Within vdW-DF3-opt2, Cd substituting for Ge in stannite Cu2HgGeS4 [I-42m] (1 in 4) is found to have a computed energy gap between occupied and unoccupied states of 0.000 eV. A (10-10) slab of hexagonal hafnium titanium silicide HfTiSi [P-62m] (12.0 Å film) was studied in r2SCAN meta-GGA, where its mean nearest-neighbour (NN) spacing equals 2.625 Å, its separation of the film's two opposite outermost atomic planes equals 10.57 Å and its shortest interatomic distance equals 2.529 Å. Within DFT (PBEsol), a film with its surfaces parallel to the (100) planes of intermetallic WMoCr (about 9 Å thick (on the ordered crystal's own axes), with V for the outermost Cr) is found to have a mean density of states in a window of roughly ±0.2 eV centred on EF of 1.017 states/eV per atom. The point defect Ag_Au in orthorhombic francium gold bromide Fr₄AuBr₃ [Cmmm] (1 in 4) was studied in DFT (PBEsol), where its computed widest DOS gap near the Fermi level EF equals 2.095 eV and its computed energy gap between occupied and unoccupied states equals 2.095 eV. The point defect In_Al⁰ in triclinic indium aluminum arsenide In₅AlAs₆ [P-1] (48-atom cell) was studied in DFT-LDA, where its mean density of states in a window of roughly ±0.4 eV centred on EF equals 0.492 states/eV per atom. Within AK13, monoclinic In₄Ga₂P₅As [Cm] is found to have a computed widest DOS gap near the Fermi level EF of 1.617 eV and a computed energy gap between occupied and unoccupied states of 1.617 eV. The point defect Zn_Cu in monoclinic intermetallic V₅Cu [C2/m] (1 in 4) was studied in HSE06 hybrid DFT, where its mean density of states in a window of roughly ±0.4 eV centred on EF equals 0.685 states/eV per atom. A (110) slab of tetragonal intermetallic ScPt₅Zn₄ [P4/mmm] (6.1 Å film) was studied in HSE06 hybrid DFT (remark: doubtful), where its mean density of states in a window of roughly ±0.2 eV centred on EF equals 0.284 states/eV per atom. A (100) slab of tetragonal strontium gold copper germanide SrAuCuGe₂ [I-4m2] (4.3 Å film) was studied in HSE06 hybrid DFT, where its computed bandgap energy equals 0.00 eV. A (100) film of CaPd2InGa (about 9 Å thick (on the ordered crystal's own axes)) was studied in rev-vdW-DF2, where its work function equals 4.04 eV. rhombohedral Po₂Bi₂S [R-3m] was studied in HSE06+D3 (remark: doubtful: the gap is so narrow that the bands may be inverted), where its directionally averaged hole effective mass (harmonic mean) equals 0.074 m0. The point defect Ni_Rh (site 1 of 2) in tetragonal intermetallic V₅Rh₄Pd [P4/mmm] (12.5% Ni) was studied in HSE06 hybrid DFT, where its mean density of states in a window of roughly ±0.4 eV centred on EF equals 0.738 states/eV per atom. tetragonal intermetallic Ti₂MoCr₃ [P4/mmm] was studied in r2SCAN meta-GGA (remark: doubtful: a missing or small moment may come from starting with too little spin, or none), where its mean density of states in a window of roughly ±0.4 eV centred on EF equals 1.310 states/eV per atom. Within r2SCAN meta-GGA, a (110) slab of cubic intermetallic ZrNiCuAl [F-43m] (6.5 Å film) is found to have a work function of 4.09 eV. A neutral H interstitial in ScIrAu2 [P4/mmm] (32-atom cell) was studied in r2SCAN meta-GGA, where its maximum change in position of a host atom equals 0.125 Å. Within HSE06 hybrid DFT, monoclinic Ba₄PI₅ [C2/m] is found to have a computed bandgap energy of 2.49 eV. Within PET-OMAD-S (machine-learned potential), Al substituting for Ge (next to 2 Ge and 2 Sn) in Sn5Ge5Si2 [Pm] (1 in 10) is found to have a substitutional energy of 0.11 eV. Within AM05, the point defect Sb_S (site 1 of 2) in rhombohedral gallium aluminum sulfide GaAlS₃ [R32] (1 in 24) is found to have a M_tot per cell of 0.985 μB and a largest atomic spin magnetic moment of 0.205 μB. Bi substituting for Se (site 2 of 3) in Cd2SeTe [Pmm2] (1 in 6) was studied in r2SCAN meta-GGA (remark: doubtful), where its M_tot per cell equals 0.333 μB and its largest atomic spin magnetic moment equals 0.101 μB. Within r2SCAN+D3(BJ), the point defect V_S⁰ (site 5 of 5) in rhombohedral Zn₇S₅SeTe [R3m] (42-atom cell, from the pure elements) (remark: doubtful: it includes the strain energy of another functional's geometry) is found to have a formation energy E_f of 4.36 eV. tetragonal lanthanum vanadium nitride La₃V₂N₆ [I4/mmm] was studied in HSEsol, where its computed bandgap energy equals 0.00 eV. Within r2SCAN meta-GGA, Sr2Cu3S3O2 [Imm2] is found to have an average distance between S and its 2 nearest neighbours of 2.349 Å. H3CdSI3 [P1] was studied in DFT-LDA, where its computed bandgap energy equals 2.04 eV. Within r2SCAN meta-GGA, a vanadium substitutional on cobalt (6-fold site) in cubic hafnium cobalt germanide Hf₄Co₇Ge₆ [Im-3m] (7.14% V) is found to have an a-axis lattice constant of 7.804 Å, a ⟨d⟩ from the doped site to its 6 NNs of 2.521 Å and a ΔV/V (per-atom volumes) of 0.946 %. Within DFT (PBEsol), ZnTa2O6 [C2] is found to have an atomic volume of 12.4 A^3/atom. In experiments on ZnTa2O6 (Pbcn), the volume is 11.32 Å³/atom (diffraction). The point defect V_Ga⁰ (site 2 of 3) in triclinic Ga₅AlP₂Sb₄ [P1] (24-atom cell) was studied in WC, where its computed energy gap between occupied and unoccupied states equals 0.000 eV. The (110) surface of YMn4Si2 [Cmmm] (14.7 Å film) was studied in HSE06 hybrid DFT (remark: doubtful: it includes the strain energy of another functional's geometry), where its surface energy γ equals 2.63 J m-2. Nb3Co2RuSi3 [Amm2] was studied in MACE-MPA-0 (machine-learned potential), where its aggregate shear-wave velocity VS equals 3.544 km/s and its Debye temperature (elastic) equals 490.5 K. Within HSE06 hybrid DFT, a film with its surfaces parallel to the (100) planes of Ca₄GeS₅ (about 9 Å thick (on the ordered crystal's own axes), with Cd for the outermost Ca) is found to have a computed minimum vertical band gap of 2.787 eV. Within HSE06 hybrid DFT, the point defect Si_Ge in monoclinic Ag₂GeTe₃ [Cc] (1 in 6) (remark: doubtful: it includes the strain energy of another functional's geometry) is found to have a substitutional energy of -0.08 eV. Within HSE06 hybrid DFT, a neutral Au vacancy in KTlAu2Te2 [P-3m1] (24-atom cell) is found to have a mean density of states in a window of roughly ±0.4 eV centred on EF of 0.155 states/eV per atom. Within r2SCAN+D3(BJ)-ATM, the point defect N_O (next to 2 Si) in cubic V₂Si₂O₇ [Fd-3m] (1 in 28) is found to have a M_tot per cell of 15 μB and a largest atomic spin magnetic moment of 1.571 μB.